Within GGA-PBEsol, NaNbSe2 (#194) is found to have a bulk modulus B0 of 67 GPa.

WTaC2 (P4/mmm) was studied in GGA-PBE, where its bulk modulus B0 equals 345 GPa.

Within GGA-PBEsol, ordered Mg0.75Zn0.25O (#166) is found to have a bulk modulus B0 of 167 GPa.

Within MACE-MPA-0 (machine-learned potential), ordered Cd0.2Zn0.8O (#44) is found to have a bulk modulus B0 of 118 GPa.

AsCa3Sb (#25) was studied in GGA-PBE, where its bulk modulus B0 equals 28 GPa.

KRbCd2F6 (Fm-3m) was studied in GGA-PBE, where its bulk modulus B0 equals 54 GPa.

Within PET-OMat-S+D3(BJ) (machine-learned potential), AlInN4Sc2 (#123) is found to have a bulk modulus B0 of 190 GPa.

cubic antiperovskite OSnSr3 was studied in GGA-PBE, where its bulk modulus B0 equals 44 GPa.

CdLi2S4Si (#82) was studied in MACE-MPA-0 (machine-learned potential), where its bulk modulus B0 equals 39 GPa.

InAl2As3 (P3m1) was studied in PET-OMAD-S (machine-learned potential), where its bulk modulus B0 equals 62 GPa.

Within PET-OMat-S+D3(BJ) (machine-learned potential), ordered Cd0.25Hg0.75I2 (#111) is found to have a bulk modulus B0 of 14 GPa.

Li3SbTe3S (R3m) was studied in GGA-PBEsol, where its bulk modulus B0 equals 6 GPa.

Within MACE-MPA-0 (machine-learned potential), HfN4NbZr2 (#160) is found to have a bulk modulus B0 of 270 GPa.

6H-ZnS (P63mc) (started as P63mc (form 2)) was studied in GGA-PBEsol, where its bulk modulus B0 equals 100 GPa. In the lab, ZnS (F-43m) shows a bulk modulus of 77.1 GPa.

Co3PdSi4 (R3) was studied in PET-OMat-S (machine-learned potential), where its bulk modulus B0 equals 199 GPa.

Within GFN1-xTB (tight binding), AsGa2In3N4 (#44) is found to have a bulk modulus B0 of 78 GPa.

Ba2TaRuO6 (P4/mmm) was studied in MACE-MPA-0 (machine-learned potential), where its bulk modulus B0 equals 156 GPa.

Within LDA, AsBiGaIn (#25) is found to have a bulk modulus B0 of 52 GPa.

Within MACE-MPA-0 (machine-learned potential), Mo9PtNiCu (P4mm) is found to have a bulk modulus B0 of 250 GPa.

Within PET-MAD-S 1.6 (machine-learned potential), AlGaPSb (#25) is found to have a bulk modulus B0 of 63 GPa.

CNTi2V2 (#119) was studied in PET-OMat-S (machine-learned potential), where its bulk modulus B0 equals 155 GPa.

O5RuW (#38) was studied in CHGNet 0.3.0 (machine-learned potential), where its bulk modulus B0 equals 170 GPa.

bcc Fe was studied in GGA-PBE (remark: doubtful), where its bulk modulus B0 equals 190 GPa. As measured, it has a bulk modulus of 168 GPa.

AsI2RbSr2 (#187) was studied in GGA-PBE, where its bulk modulus B0 equals 21 GPa.